DFT results

Q: What does HSE06 give for MnSn2O6 (P42/mnm, No. 136)?
A: The maximum local moment m_max is 2.65 μB, the μ_0M_s is 0.35 T and the energy gain of the FM state over the most stable alternative spin configuration is 3 meV per magnetic atom.

Task: estimate the r2SCAN+U result for Ni6(P3O10)(P2O7)2 (P21/m) (remark: the magnetic order is undecided).
Answer: maximum local moment m_max 1.76 μB, μ_0M_s 0.34 T, modulus of the electron spin polarization P(EF) 2 % and energy gain of the FM state over the most stable alternative spin configuration -1 meV per magnetic atom

Task: estimate the r²SCAN result for Sc2HfTiSn2 (P-4m2, No. 115).
Answer: maximum local moment m_max 0.97 μB, μ_0M_s 0.00 T, modulus of the electron spin polarization P(EF) 0.00 % and energy gain of the FM state over the most stable alternative spin configuration -30 meV per magnetic atom

Q: What does r2SCAN+rVV10 give for Sc2Mg2Zn (I4/mmm, No. 139)?
A: The maximum local moment m_max is 0.20 μB, the μ_0M_s is 0.00 T, the modulus of the electron spin polarization P(EF) is 0.00 % and the energy gain of the FM state over the most stable alternative spin configuration is -7 meV per magnetic atom.

Task: estimate the r2SCAN+rVV10 result for NbCrGe (P-62m, No. 189).
Answer: maximum local moment m_max 2.62 μB, μ_0M_s 0.59 T, modulus of the electron spin polarization P(EF) 66 % and energy gain of the FM state over the most stable alternative spin configuration 30 meV per magnetic atom

Task: estimate the r2SCANh result for Ba3SnN (P63/mmc, No. 194) (remark: the magnetic order is undecided).
Answer: maximum local moment m_max 0.47 μB, μ_0M_s 0.06 T and energy gain of the FM state over the most stable alternative spin configuration 5 meV per magnetic atom

Q: What does r2SCAN+U give for Li3NiFe4O8 (P1, No. 1)?
A: The maximum local moment m_max is 3.91 μB, the μ_0M_s is 0.00 T and the energy gain of the FM state over the most stable alternative spin configuration is -122 meV per magnetic atom.

Task: estimate the r2SCAN+U result for CuMgO2 (Cmme, No. 67).
Answer: maximum local moment m_max 0.62 μB, μ_0M_s 0.00 T and energy gain of the FM state over the most stable alternative spin configuration -101 meV per magnetic atom

Q: What does r2SCAN+U give for CsFeO2 (Fd-3m)?
A: The maximum local moment m_max is 3.64 μB, the μ_0M_s is 0.00 T and the energy gain of the FM state over the most stable alternative spin configuration is -399 meV per magnetic atom.
Experiment gives CsFeO2 (Pbca) an ordered moment of 3.9 μB (for Fe, neutron powder diffraction).

Task: estimate the r²SCAN result for NiAsO3 (P-31m, No. 162).
Answer: maximum local moment m_max 1.64 μB, μ_0M_s 0.00 T and energy gain of the FM state over the most stable alternative spin configuration -18 meV per magnetic atom

Q: What does r²SCAN give for Th5C4 (R-3m, No. 166) (remark: the magnetic order is undecided)?
A: The maximum local moment m_max is 0.10 μB, the μ_0M_s is 0.04 T and the modulus of the electron spin polarization P(EF) is 37 %.

Q: What does r²SCAN give for Ti2Si (I4/mmm)?
A: The maximum local moment m_max is 0.49 μB, the μ_0M_s is 0.00 T, the modulus of the electron spin polarization P(EF) is 0.00 % and the energy gain of the FM state over the most stable alternative spin configuration is -12 meV per magnetic atom.

Q: What does r2SCAN+U give for Pr2MnZrO6 (P21/c, No. 14) (remark: 4f moments left out)?
A: The maximum local moment m_max is 4.25 μB, the μ_0M_s is 0.00 T and the energy gain of the FM state over the most stable alternative spin configuration is -2 meV per magnetic atom.

Task: estimate the r²SCAN result for BaRu2O6 (P-31m, No. 162).
Answer: maximum local moment m_max 1.38 μB, μ_0M_s 0.00 T and energy gain of the FM state over the most stable alternative spin configuration -254 meV per magnetic atom

Task: estimate the r²SCAN result for Nb2Mn3Co (P63/mmc).
Answer: maximum local moment m_max 2.76 μB, μ_0M_s 0.00 T, modulus of the electron spin polarization P(EF) 0.00 % and energy gain of the FM state over the most stable alternative spin configuration -52 meV per magnetic atom

Q: What does HSE06 give for NbV3O8 (Cm, No. 8)?
A: The maximum local moment m_max is 1.44 μB, the μ_0M_s is 0.00 T and the energy gain of the FM state over the most stable alternative spin configuration is -8 meV per magnetic atom.

Task: estimate the r2SCAN+U result for T′-Pr2CuO4 (I4/mmm) (remark: 4f moments left out).
Answer: maximum local moment m_max 0.56 μB, μ_0M_s 0.00 T and energy gain of the FM state over the most stable alternative spin configuration -156 meV per magnetic atom
In the lab, it shows an ordered moment of 0.4 μB (for Cu, neutron diffraction).

Task: estimate the r²SCAN result for TbMn4Al8 (I4/mmm, No. 139) (remark: 4f moments left out).
Answer: maximum local moment m_max 2.75 μB, μ_0M_s 0.00 T, modulus of the electron spin polarization P(EF) 0.00 % and energy gain of the FM state over the most stable alternative spin configuration -21 meV per magnetic atom

Task: estimate the r²SCAN result for Zr2NiSi (Amm2, No. 38) (remark: the magnetic order is undecided).
Answer: maximum local moment m_max 0.20 μB, μ_0M_s 0.13 T, modulus of the electron spin polarization P(EF) 7 % and energy gain of the FM state over the most stable alternative spin configuration 2 meV per magnetic atom

Q: What does r²SCAN give for VFeAs2 (Pmc21)?
A: The maximum local moment m_max is 2.59 μB, the μ_0M_s is 0.00 T, the modulus of the electron spin polarization P(EF) is 0.00 % and the energy gain of the FM state over the most stable alternative spin configuration is -38 meV per magnetic atom.

Task: estimate the r²SCAN result for HoFeCo (Imma) (remark: 4f moments left out).
Answer: maximum local moment m_max 2.66 μB, μ_0M_s 0.78 T, modulus of the electron spin polarization P(EF) 39 % and energy gain of the FM state over the most stable alternative spin configuration 109 meV per magnetic atom

Task: estimate the r2SCAN+U result for Fe3PaO8 (Cm, No. 8) (remark: the magnetic order is undecided).
Answer: maximum local moment m_max 3.89 μB, μ_0M_s 0.25 T, modulus of the electron spin polarization P(EF) 100 % and energy gain of the FM state over the most stable alternative spin configuration -31 meV per magnetic atom

Q: What does r2SCAN+U give for V3MoO6 (R3)?
A: The maximum local moment m_max is 1.61 μB, the μ_0M_s is 0.00 T and the energy gain of the FM state over the most stable alternative spin configuration is -64 meV per magnetic atom.

Task: estimate the r2SCAN+U result for La5Mo2O12 (C2, No. 5).
Answer: maximum local moment m_max 1.04 μB and μ_0M_s 0.00 T